{"compound": "AlIn2N3", "space_group": "Cmc21", "system": "-2.4% biaxial strain parallel to (100)", "method": "revPBE+D3(BJ)", "electron effective mass m* [m₀]": 0.15}
{"compound": "BiRbO2", "space_group": "R-3m", "method": "DFT (PBE)", "electron effective mass m* [m₀]": 0.34}
{"compound": "Zn2Mn3Cr3C2", "space_group": "P4mm", "method": "DFT (PBE)", "E_f [eV/atom]": 0.04}
{"compound": "GaIn3N4", "space_group": "Pm", "system": "+1.2% shear deformation between [010] and [100]", "method": "DFT-LDA", "energy relative to the unstrained structure [meV/atom]": 0.359, "shear stress component [GPa]": 0.676}
{"compound": "AlGaTi2", "space_group": "P4/mmm", "system": "(001) in-plane biaxial strain of +2.25%, no out-of-plane cell relaxation", "method": "DFT-LDA", "minimum optical phonon frequency ω_min at the Γ point (imaginary modes negative) [cm-1]": 149.6}
{"compound": "lead zirconate titanate 50/50", "space_group": "Pmm2", "method": "HSE06 hybrid DFT", "calculated E_g^dir [eV]": 3.616}
{"compound": "Bi2Ag2Au", "space_group": "Cmce", "system": "+1.2% biaxial strain parallel to (100)", "method": "r2SCAN meta-GGA", "cell length a [angstrom]": 10.66, "lattice constant b [angstrom]": 8.858, "c-axis lattice parameter [angstrom]": 5.027, "mass per unit volume [g/cc]": 11.63, "mean nearest-neighbour distance [angstrom]": 2.927, "shortest Ag–neighbor distance in the first coordination shell [angstrom]": 2.872}
{"compound": "Ti2ZrHfN4", "space_group": "Pmmm", "method": "DFT (PBEsol)", "DOS near E_F (about ±0.2 eV) [states/eV per atom]": 0.398}
{"compound": "In3NO3", "space_group": "R-3m", "method": "DFT (PBE)", "mass per unit volume [g/cc]": 6.824, "mean nearest-neighbour distance [angstrom]": 2.144, "cell length a [angstrom]": 6.503, "c-axis lattice parameter [angstrom]": 16.20, "first-shell ⟨d⟩ at the In site [angstrom]": 2.215}
{"compound": "K2PdCl4", "space_group": "P4/mmm", "system": "+1.5% biaxial strain in the (001) plane, other dimensions held", "method": "r2SCAN meta-GGA", "mean nearest-neighbour distance [angstrom]": 2.589, "shortest Pd–neighbor distance in the first coordination shell [angstrom]": 2.320, "maximum distance from Pd to its first-shell neighbors [angstrom]": 2.320}
{"compound": "Hg6SSe2Te3", "space_group": "P3m1", "method": "PET-OMat-S (machine-learned potential)", "polycrystalline shear modulus in the Voigt-Reuss-Hill approximation [GPa]": 13.29, "Young's modulus (Voigt–Reuss–Hill average) [GPa]": 35.51, "elastic stiffness c11 [GPa]": 57.79, "elastic stiffness c12 [GPa]": 25.69, "elastic stiffness c13 [GPa]": 23.10, "elastic stiffness c33 [GPa]": 64.79}
{"compound": "Sn6SeTe5", "space_group": "P2/m", "method": "DFT-LDA", "remark": "doubtful: it includes the strain energy of another functional's geometry", "E_f [eV/atom]": -0.27}
{"compound": "HfGeSi2O8", "space_group": "P1", "method": "DFT (PBE)", "remark": "doubtful", "electron effective mass m* [m₀]": 2.55}
{"compound": "MnSb2F12", "system": "sheet", "method": "r2SCAN meta-GGA", "CBM depth below vacuum [eV]": 5.64}
{"compound": "SnSi7", "space_group": "P-43m", "system": "+1% biaxial strain in the (001) plane", "method": "AM05", "minimum optical phonon frequency ω_min at the Γ point (imaginary modes negative) [cm-1]": 94.48}
{"compound": "A-type Y2O3", "space_group": "P-3m1", "system": "+4.5% shear strain between [11-20] and [0001]", "method": "DFT-LDA", "average ε_∞": 4.485, "lab value": "unstrained Y2O3 (Ia-3): electronic permittivity = 3.72 (square of refractive index)"}
{"compound": "HfSiCSn", "space_group": "R3m", "method": "rev-vdW-DF2", "calculated bandgap [eV]": 0.00}
{"compound": "Al2YLaO6", "space_group": "I-42m", "method": "DFT (PBEsol)", "electron effective mass m* [m₀]": 0.63}
{"compound": "NbTaCuNaO6", "space_group": "R3", "method": "r2SCAN+rVV10", "electron effective mass m* [m₀]": 0.96}
{"compound": "TeMoO6", "space_group": "P4/mmm", "system": "at 5 gigapascals", "method": "PET-MAD-S 1.6 (machine-learned potential)", "cell volume per atom [Å³ per atom]": 13.3}
{"compound": "CsCeO2", "space_group": "P4/mmm", "system": "+2% uniaxial strain along [001]", "method": "PET-OMat-S (machine-learned potential)", "cell volume per atom [Å³ per atom]": 24.0}
{"compound": "ZnMgO2", "space_group": "P3m1", "system": "+2% biaxial strain parallel to (0001)", "method": "PBEsol+D3", "remark": "doubtful: it relaxed to a cell whose proportions differ from the given one's by over 8%", "calculated E_g^dir [eV]": 2.168, "lab value": "ZnMgO2 (alloy, P63mc): band gap = 4.5 eV (film)"}
{"compound": "Si2GeO6", "space_group": "C2", "method": "GLLB-SC", "electron effective mass m* [m₀]": 0.58}
{"compound": "InNiLi2", "space_group": "F-43m", "system": "+1.2% biaxial strain parallel to (111)", "method": "DFT (PBEsol)", "cell length a [angstrom]": 6.158, "mass per unit volume [g/cc]": 5.330, "mean nearest-neighbour distance [angstrom]": 2.629, "shortest Ni–neighbor distance in the first coordination shell [angstrom]": 2.623, "maximum distance from Ni to its first-shell neighbors [angstrom]": 2.681, "out-of-plane strain ε_⊥ for the (111) orientation [%]": -0.532}